DFT results

| Crystal | Symmetry | Case | experimental value | Functional | Remark | Result |
|---|---|---|---|---|---|---|
| ordered Mg0.5Cd0.5Se0.75Te0.25 | No. 160 | - | - | LMBJ | - | theoretical largest spacing between adjacent energy levels near the Fermi level 1.674 eV; theoretical E_gap (HOMO-LUMO) 1.674 eV |
| CaP | P-62m | Sn substituting for P (site 1 of 2), 1 in 18 | - | DFT-r2SCAN | - | a 7.686 Å; c-axis lattice parameter 5.779 Å; average distance from the dopant site to its nearest neighbor 2.508 Å; relative change in volume per atom 2.249 % |
| STi | No. 194 | scandium substitutional on titanium (Sc_{Ti}), 1-in-18 replacement | - | DFT-HSE06 | - | density of electronic states g(E) within roughly 0.4 eV on either side of the Fermi level 0.364 states/eV per atom |
| In2Ru | No. 123 | neutral indium antisite on the ruthenium site (In_{Ru}), 24-site supercell | - | DFT-PBEsol | - | density of electronic states g(E) within roughly 0.4 eV on either side of the Fermi level 0.443 states/eV per atom |
| perovskite NaO3Os | - | - | - | DFT-PBEsol | - | lowest ω_opt(Γ) (< 0 if imaginary) 77.75 cm^-1 |
| Bi2OS2 | No. 72 | - | Bi2OS2 (P4/nmm): optical gap 0.99 eV (from a Tauc plot that assumes a direct transition, at an unstated temperature, by diffuse reflectance, on a powder) | DFT-HSE06 | - | theoretical largest spacing between adjacent energy levels near the Fermi level 2.206 eV; theoretical E_gap (HOMO-LUMO) 2.206 eV |
| Cu2P | No. 225 | (111) surface plane, 9.4 Å thin film | - | DFT (LDA) | - | vacuum work function 4.97 eV |
| FO3SeY | No. 11 | (010) surface plane, 7.0 Å thin film | - | HISS | - | theoretical band gap 6.51 eV |
| BCa2N | No. 12 | - | - | MS0 | - | density of electronic states g(E) within roughly 0.4 eV on either side of the Fermi level 0.294 states/eV per atom |
| Zr4Si4Te2SeS | I4mm | - | - | DFT-r2SCAN | - | Hill-averaged shear modulus GH 52.24 GPa; Young's modulus (Voigt–Reuss–Hill average) 120.8 GPa; ΔE_mix vs. P4mm Zr2Si2TeSe and P4mm Zr2Si2TeS 2.821 meV per atom; Poisson's ratio (Hill) 0.156; aggregate compressional wave velocity VP 4.742 km s⁻¹; S-wave velocity of the polycrystalline material 3.027 km s⁻¹ |
| Au2Cu3 | I4/mmm | (101) surface, 9.0 Å film | - | AM05 | - | vacuum work function 4.52 eV |
| Fe4GaGeIr2 | No. 115 | lead substitutional on gallium (Pb_{Ga}), 1-in-4 replacement | - | DFT-PBEsol | - | density of electronic states g(E) within roughly 0.4 eV on either side of the Fermi level 0.645 states/eV per atom; spin polarization around the Fermi energy -23.20 %; maximum local spin moment 2.837 Bohr magnetons |
| ordered In0.25Ga0.75Te0.25Se0.75 | No. 1 | neutral vacant gallium site (Va_{Ga}) (site 5 of 6), supercell size: 32 atoms, reference: pure elements | - | r2SCAN+D3(BJ)-ATM+SOC | doubtful: it includes the strain energy of another functional's geometry | E_form 2.42 eV |
| TiNb3 | P4/mmm | - | - | HISS | - | density of electronic states g(E) within roughly 0.4 eV on either side of the Fermi level 1.213 states/eV per atom |
| CdTe | - | platinum substitutional on cadmium (Pt_{Cd}), 1-in-16 replacement | undoped CdTe (F-43m): band gap 1.56 eV (0 K) | DFT-HSE06 | doubtful | theoretical largest spacing between adjacent energy levels near the Fermi level 0.331 eV; theoretical E_gap (HOMO-LUMO) 0.331 eV; total magnetization of the cell 2 Bohr magnetons; maximum local spin moment 0.716 Bohr magnetons |
| Mg2V2O7 | C2/c | neutral O vacancy (site 1 of 4), 44-atom cell | - | DFT-HSE06 | - | theoretical largest spacing between adjacent energy levels near the Fermi level 2.893 eV; theoretical E_gap (HOMO-LUMO) 2.893 eV |
| CMo2 | No. 162 | germanium substitutional on carbon (Ge_{C}) (site 2 of 2), 1-in-9 replacement | - | vdW-DF3-opt1 | - | density of electronic states g(E) within roughly 0.4 eV on either side of the Fermi level 0.668 states/eV per atom |
| TaFeSi | Pnma | (100) surface, 12.2 Å film | - | r2SCAN+rVV10 | doubtful | magnetic moment per atom 0.32 Bohr magnetons per atom |
| GdNbO4 | No. 15 | nitrogen substitutional on oxygen (N_{O}) (3-fold site), 1-in-16 replacement | - | DFT-HSE06 | - | theoretical E_gap (HOMO-LUMO) 2.228 eV; maximum local spin moment 6.844 Bohr magnetons |
| CoFeSi | No. 62 | (010) surface plane, 5.6 Å thin film | - | vdW-DF2 | - | theoretical band gap 0.00 eV |
| LaNi2PSn | No. 129 | (100) surface plane, 10.6 Å thin film | - | DFT-PBEsol | - | density of electronic states g(E) within roughly 0.2 eV on either side of the Fermi level 0.664 states/eV per atom |
| Li12Nb4PO13 | P1 | - | - | r2SCAN+rVV10 | doubtful | theoretical largest spacing between adjacent energy levels near the Fermi level 0.853 eV |
| Pt2W | No. 63 | (001) surface plane, 9.0 Å thin film | - | MVS | - | density of electronic states g(E) within roughly 0.2 eV on either side of the Fermi level 0.551 states/eV per atom |
| Ga2Pt2ScZn2 | No. 166 | (0001) surface plane, 6.9 Å thin film | - | LDA (VWN) | doubtful: it includes the strain energy of another functional's geometry | surface formation energy 1.41 J/m2 |